GeSiN2O (space group P21), (001) surface, 4.8 Å film | revPBE | theoretical smallest direct gap 2.940 eV
GaInSe2 (space group #186), free-standing 2D crystal, 2 layers | SevenNet-l3i5+D3(BJ) (machine-learned potential) | cleavage energy 0.3 J/m2
lutetium fluoride (space group #164) | WC | theoretical band gap 6.9 eV
CsCNS (space group #62), (100)-oriented surface, 4.0 Å film | HSE06@PBE | theoretical band gap 5.2 eV
WNbC2 (space group #123) | GGA-PBEsol | density of states within about 0.4 eV of the Fermi level 0.420 states/eV per atom | energy of mixing from NbC and WC in the Fm-3m structure -19.61 meV/atom
monoclinic Cr3Se4, (110)-oriented surface, 10.5 Å film | RPBE | net magnetic moment 1.4 μB/atom
Co2AsI (space group #187), (11-20)-oriented surface, 10.8 Å film | BLYP | density of states within about 0.2 eV of the Fermi level 1.020 states/eV per atom
ZnCd2MgSe4 (space group #82), Na_Mg defect, 1 in 4 | GGA-PBE | theoretical widest gap near the Fermi level 1.078 eV | theoretical gap between filled and empty levels 0.000 eV
molybdomenite (lead selenite), free-standing 2D crystal, 3 layers | LDA (remark: doubtful) | hole mass (harmonic mean over directions) 3.791 m_e
cubic perovskite HgCsF3 | WC | shear modulus (Hill average) 17.53 GPa | Young's modulus (Hill average) 47.74 GPa | elastic constant C11 96.45 GPa | elastic constant C12 38.07 GPa | elastic constant C44 12.30 GPa
ZrSnSSe3 (space group Cm), Nb substituting for Zr (site 2 of 2), 1 in 6 | GGA-PBE (remark: doubtful: the moment doesn't fit the electron count, so bands are partly filled on this k-mesh) | net spin moment of the cell 0.660 μB | largest spin moment on one atom 0.223 μB
rutile GeO2 (space group P42/mnm), (001) surface, 4.4 Å film | GGA-PBEsol | electron affinity 6.3 eV
Al2Zr4CN (space group #164), V_N⁰ defect, 32-atom cell | GGA-PBEsol | mean outward shift of the defect site's first shell of neighbours 0.061 Å | largest shift of a host atom 0.063 Å
Al2GaP2As (space group Imm2), (010) surface, 11.7 Å film | GGA-PBEsol | ionization energy 5.3 eV
NbTaCN (space group #156), (11-20)-oriented surface, 6.0 Å film | GGA-PBE | mean distance to the nearest neighbour 2.110 Å | distance between the film's outermost nuclei 4.298 Å | shortest distance between two atoms 2.017 Å
RuMo (space group #187), (11-20)-oriented surface, 9.6 Å film | GGA-PBEsol | surface energy 3.0 J/m2
rock-salt BaSe (space group Fm-3m), (110) surface, 13.9 Å film | r²SCAN | ionization energy 4.0 eV; vs expt.: BaSe (cubic, Fm-3m): ionisation energy 4.7 eV (298 K, photoelectric threshold)
Te6O11Br2 (space group #63), S_Br defect, 1 in 4 | HSE06+D3(BJ)-ATM | theoretical widest gap near the Fermi level 1.686 eV | theoretical gap between filled and empty levels 1.522 eV | net spin moment of the cell 1 μB | largest spin moment on one atom 0.638 μB
GeSi2C2Sn (space group #156), V_Ge⁰ defect (site 2 of 2), 48-atom cell | rev-vdW-DF2 | density of states within about 0.4 eV of the Fermi level 0.087 states/eV per atom
InCu2ScO4 (space group #164), Zn_Cu defect, 12.5% Zn | GGA-PBE (remark: doubtful) | net spin moment of the cell 0.114 μB | largest spin moment on one atom 0.018 μB
Ru2CaBa3O9 (space group #164), V_Ru⁰ defect, 30-atom cell, from the pure elements | GGA-PBE (remark: doubtful: it includes the strain energy of another functional's geometry) | formation energy 7.4 eV
Si2GeC (space group P-4m2) | SevenNet-l3i5 (machine-learned potential) | shear modulus (Hill average) 45.51 GPa | Young's modulus (Hill average) 119.7 GPa | Poisson's ratio (Hill average) 0.315 | longitudinal speed of sound in a polycrystal 6.688 km/s | transverse speed of sound in a polycrystal 3.473 km/s | elastic Debye temperature 464.2 K
GeSb2Se2Te2 (space group #160), free-standing 2D crystal, 1 layer | rev-vdW-DF2 | mean distance to the nearest neighbour 2.894 Å | height between the outermost atoms 10.80 Å | lattice constant a 4.116 Å
GaAlSe2, free-standing 2D crystal | LAK (remark: doubtful) | electron affinity 3.3 eV
hcp technetium, (10-10)-oriented surface, 9.4 Å film | GGA-PBE (remark: doubtful: it includes the strain energy of another functional's geometry) | surface energy 2.5 J/m2
rubidium germanium chloride (space group #11), (100)-oriented surface, 10.9 Å film | PBE+D3(BJ) | ionization energy 5.7 eV
silicon, (111)-oriented surface, 18.8 Å film, hydrogen-capped | HSEsol | electron affinity 3.8 eV
W6Ta (space group #139) | GFN1-xTB (tight binding) | volume 17 Å³/atom
chalcopyrite copper indium diselenide (space group #122), (110)-oriented surface, 4.2 Å film | PW91 | electron affinity 4.1 eV; vs expt.: CuInSe2 (I-42d): electron affinity 4.58 eV
rock-salt indium monotelluride | revPBE | volume 32 Å³/atom; vs expt.: volume 29.22 Å³/atom (diffraction)
CoPt (space group Pmma) | MEAM (force field) | shear modulus (Hill average) 75.75 GPa | Young's modulus (Hill average) 204.3 GPa | Poisson's ratio (Hill average) 0.348 | longitudinal speed of sound in a polycrystal 4.569 km/s | transverse speed of sound in a polycrystal 2.203 km/s | elastic Debye temperature 309.6 K; vs expt.: CoPt (phase not stated): Young's modulus 196.13 GPa (tempered after quenching, partly ordered)
2H-barium cobaltite | GGA-PBE | net magnetic moment 0.2 μB/atom